Calculations on trirutile-type lithium hexafluorogermanate with HSE yield a calculated minimum direct band gap of 8.80 eV, a calculated band gap including spin-orbit coupling of 8.80 eV, a mass density of 3.57 g/cm³ and an energy relative to competing phases of -54 meV atom⁻¹.
With HSE, we obtain for Ag2ZnGeSe2S2 in C2 a calculated minimum direct band gap of 1.30 eV and a calculated band gap including spin-orbit coupling of 1.27 eV.
Calculations on lanthanum nickel oxide (La₂NiO₄) in Cmce with HSE yield a calculated minimum direct band gap of 4.11 eV, a mass density of 7.01 g/cm³ and an energy relative to competing phases of 27 meV atom⁻¹. As measured, La2NiO4 (Fmmm) has a density of 7.02 g/cm³ (powder, 298 K, from literature cell parameters, X-ray density).
With HSE, we obtain for Tl₃Sb₂Cl₉ in Pnma a calculated minimum direct band gap of 3.26 eV.
Calculations on bismuth indium sulfide (Bi₂In₄S₉) in P2₁/m with HSE yield a calculated minimum direct band gap of 2.55 eV.
Calculations on ZnFeCrO4 in Imma with HSE yield a calculated minimum direct band gap of 2.61 eV.
With HSE, we obtain for AlGeSe₃ in R-3 a calculated minimum direct band gap of 2.59 eV.
Calculations on neodymium manganese gallium oxide (Nd₂MnGaO₆) in P2₁/c with HSE (remark: 4f levels left out) yield a calculated minimum direct band gap of 2.75 eV.
Calculations on zirconium tungsten nitride (Zr₃WN₆) in Iba2 with r²SCANh yield a calculated minimum direct band gap of 2.47 eV, a calculated band gap including spin-orbit coupling of 2.43 eV, a mass density of 7.12 g/cm³ and an energy relative to competing phases of 24 meV atom⁻¹.
With HSE, we obtain for NaInGe₂O₆ in C2/c a calculated minimum direct band gap of 4.60 eV, a calculated band gap including spin-orbit coupling of 4.40 eV, a mass density of 4.95 g/cm³ and an energy relative to competing phases of -16 meV atom⁻¹.
With HSE, we obtain for BaZr(AsO₄)₂ in C2/m a calculated minimum direct band gap of 5.81 eV, a calculated band gap including spin-orbit coupling of 5.81 eV, a mass density of 4.30 g/cm³ and an energy relative to competing phases of -7 meV atom⁻¹.
Calculations on strontium zinc oxide in Pnma with r²SCAN+rVV10 yield a calculated minimum direct band gap of 2.77 eV. As measured, SrZnO2 (Pnma) has a band gap of 3.95 eV (nanostructure, optical absorption edge).
Calculations on Zn5Te4Se in P3m1 with HSE yield a calculated minimum direct band gap of 1.50 eV.
With HSE, we obtain for potassium tin selenide (K₄Sn₃Se₈) in Ccce a calculated minimum direct band gap of 2.41 eV and a calculated band gap including spin-orbit coupling of 2.34 eV.
Calculations on silver mercury aluminum sulfide (AgHg₂AlS₄) in Pmn2₁ with HSE yield a calculated minimum direct band gap of 1.67 eV, a calculated band gap including spin-orbit coupling of 1.66 eV, a mass density of 5.83 g/cm³ and an energy relative to competing phases of 4 meV atom⁻¹.
Calculations on rhombohedral cadmium titanate with HSE yield a calculated minimum direct band gap of 4.75 eV, a calculated band gap including spin-orbit coupling of 4.66 eV, a mass density of 5.87 g/cm³ and an energy relative to competing phases of -20 meV atom⁻¹. Measurements on it find a density of 5.8 g/cm³ (ilmenite). Measurements on CdTiO3 (R-3) find a band gap of 4.0 eV (film, 151.04 nm, UV-Vis transmission).
With HSE, we obtain for silver mercury gallium sulfide (AgHg₂GaS₄) in Pmn2₁ a calculated minimum direct band gap of 1.30 eV.
Calculations on Ba2ZnGe2OS6 in P-421m with HSE yield a calculated minimum direct band gap of 3.36 eV and a calculated band gap including spin-orbit coupling of 3.33 eV.
Calculations on zinc hafnium oxide (ZnHfO₃) in R-3c with PBE0 yield a calculated minimum direct band gap of 5.97 eV, a mass density of 8.18 g/cm³ and an energy relative to competing phases of 80 meV atom⁻¹.
Calculations on Rb₁₂O₅F₂ in C2/m with HSE yield a calculated minimum direct band gap of 2.11 eV.
With HSE, we obtain for Cu₂HgSnTe₂Se₂ in C2 a calculated minimum direct band gap of 0.36 eV and a calculated band gap including spin-orbit coupling of 0.23 eV.
With HSE, we obtain for SrFe₂(P₂O₇)₂ in P-1 a calculated minimum direct band gap of 4.05 eV, a mass density of 3.48 g/cm³ and an energy relative to competing phases of -6 meV atom⁻¹.
Calculations on Cu₂ZnSiTe₄ in I-42m with HSE06+D3 yield a calculated minimum direct band gap of 1.30 eV, a calculated band gap including spin-orbit coupling of 0.95 eV, a mass density of 5.95 g/cm³ and an energy relative to competing phases of -7 meV atom⁻¹. Measurements on it find a band gap of 1.47 eV (stannite, 300 K, direct) and a density of 5.77 g/cm³ (stannite, 300 K, X-ray).
With HSE, we obtain for cesium telluride (Cs₂Te₃) in Cmc2₁ a calculated minimum direct band gap of 1.27 eV and a calculated band gap including spin-orbit coupling of 1.10 eV.
With HSE, we obtain for potassium platinum antimonide (K₆PtSb₂) in R-3m a calculated minimum direct band gap of 0.68 eV.
Calculations on pyrochlore lutetium stannate with HSE yield a calculated minimum direct band gap of 4.45 eV and a calculated band gap including spin-orbit coupling of 4.43 eV.
Calculations on In4SeS5 in Pmmn with HSE yield a calculated minimum direct band gap of 1.26 eV.
With HSE, we obtain for magnesium cadmium telluride (Mg₄CdTe₅) in I-4 a calculated minimum direct band gap of 2.90 eV and a calculated band gap including spin-orbit coupling of 2.61 eV.
Calculations on CaGa(HPO₄)(PO₄)·2H₂O in P2₁ with HSE yield a calculated minimum direct band gap of 6.50 eV.
With HSE, we obtain for YCuW2O8 in P2/c a calculated minimum direct band gap of 2.62 eV, a calculated band gap including spin-orbit coupling of 2.42 eV, a mass density of 7.21 g/cm³ and an energy relative to competing phases of 48 meV atom⁻¹.
Calculations on strontium copper zirconium sulfide (Sr₂Cu₂ZrS₅) in C2/m with r²SCAN yield a calculated minimum direct band gap of 0.51 eV.
With HSE, we obtain for LiTa3O8 in P21/c a calculated minimum direct band gap of 5.32 eV and a calculated band gap including spin-orbit coupling of 5.21 eV.